Formula & Symmetry & System & Functional & Remark & Result & expt. \\
\hline
HfZr3S8 & I-42m & - & SevenNet-0+D3(BJ) (machine-learned potential) & - & shear modulus (Hill average) 15.42 GPa; Young's modulus (Hill average) 43.63 GPa; elastic constant C11 191.1 GPa; elastic constant C12 87.60 GPa; elastic constant C13 56.03 GPa; elastic constant C33 80.44 GPa & - \\
cubic perovskite strontium tin oxide & - & - & PET-MAD-S 1.6 (machine-learned potential) & - & shear modulus (Hill average) 102.0 GPa; Young's modulus (Hill average) 252.4 GPa; elastic constant C11 322.2 GPa; elastic constant C12 79.60 GPa; elastic constant C44 90.76 GPa & - \\
wurtzite GaAs & P63mc & - & PBE & - & shear modulus (Hill average) 38.85 GPa; Young's modulus (Hill average) 96.25 GPa; energy relative to the zinc blende structure 12.22 meV/atom; Poisson's ratio (Hill average) 0.239; Vickers hardness (empirical estimate) 5.867 GPa; longitudinal speed of sound in a polycrystal 4.755 km/s & GaAs (F-43m): shear modulus 46.6 GPa, Young's modulus 118 GPa, Knoop hardness 750 kgf/mm² (50 g load), longitudinal speed of sound 5.09 km/s (298 K); GaAs (sphalerite, F-43m): Poisson's ratio 0.29 \\
trigonal InGaAlP3 (indium gallium aluminum phosphide) & P3m1, trigonal & - & PET-OMat-S (machine-learned potential) & - & shear modulus (Hill average) 40.10 GPa; Young's modulus (Hill average) 101.2 GPa; elastic constant C11 130.0 GPa; elastic constant C12 43.29 GPa; elastic constant C13 36.98 GPa; elastic constant C33 144.8 GPa & - \\
trigonal Cd4SSe2Te & P3m1, trigonal & - & PBEsol & doubtful & shear modulus (Hill average) 11.37 GPa; Young's modulus (Hill average) 31.69 GPa; elastic constant C11 64.28 GPa; elastic constant C12 48.13 GPa; elastic constant C13 36.23 GPa; elastic constant C33 76.79 GPa & - \\
rhombohedral ScAlN2 (scandium aluminum nitride) & R-3m, rhombohedral & same cell size and shape as InAlN2 & PET-OMAD-S (machine-learned potential) & - & shear modulus (Hill average) 115.0 GPa; Young's modulus (Hill average) 280.3 GPa; elastic constant C11 382.8 GPa; elastic constant C12 90.72 GPa; elastic constant C13 32.81 GPa; elastic constant C33 415.9 GPa & - \\
trigonal Al2AsSb & P3m1, trigonal & same cell size and shape as Ga2AsSb & PET-OMat-S+D3(BJ) (machine-learned potential) & - & shear modulus (Hill average) 31.66 GPa; Young's modulus (Hill average) 81.05 GPa; elastic constant C11 107.5 GPa; elastic constant C12 39.40 GPa; elastic constant C13 34.28 GPa; elastic constant C33 121.5 GPa & - \\
Ca2ZrTiO6 & P4/mmm & - & rigid-ion Morse (force field) & - & shear modulus (Hill average) 97.99 GPa; Young's modulus (Hill average) 248.8 GPa; elastic constant C11 311.7 GPa; elastic constant C12 140.0 GPa; elastic constant C13 87.21 GPa; elastic constant C33 368.4 GPa & - \\
monoclinic Al2PAs & C2, monoclinic & - & GFN1-xTB (tight binding) & - & shear modulus (Hill average) 33.18 GPa; Young's modulus (Hill average) 85.81 GPa; Poisson's ratio (Hill average) 0.293; Vickers hardness (empirical estimate) 5.010 GPa; longitudinal speed of sound in a polycrystal 6.056 km/s; transverse speed of sound in a polycrystal 3.276 km/s & - \\
tetragonal HfZrVN3 (hafnium zirconium vanadium nitride) & I4mm, tetragonal & - & MACE-MPA-0 (machine-learned potential) & - & shear modulus (Hill average) 111.3 GPa; Young's modulus (Hill average) 290.8 GPa; elastic constant C11 414.9 GPa; elastic constant C12 173.5 GPa; elastic constant C13 164.7 GPa; elastic constant C33 412.9 GPa & - \\
cubic Ga4PN3 & P-43m, cubic & - & PET-OMAD-S (machine-learned potential) & - & shear modulus (Hill average) 78.31 GPa; Young's modulus (Hill average) 198.3 GPa; elastic constant C11 211.9 GPa; elastic constant C12 105.9 GPa; elastic constant C44 101.7 GPa; Poisson's ratio (Hill average) 0.266 & - \\
cubic CsKSe (cesium potassium selenide) & F-43m, cubic & - & LDA & - & shear modulus (Hill average) 5.18 GPa; Young's modulus (Hill average) 14.16 GPa; elastic constant C11 27.97 GPa; elastic constant C12 12.64 GPa; elastic constant C44 3.97 GPa & - \\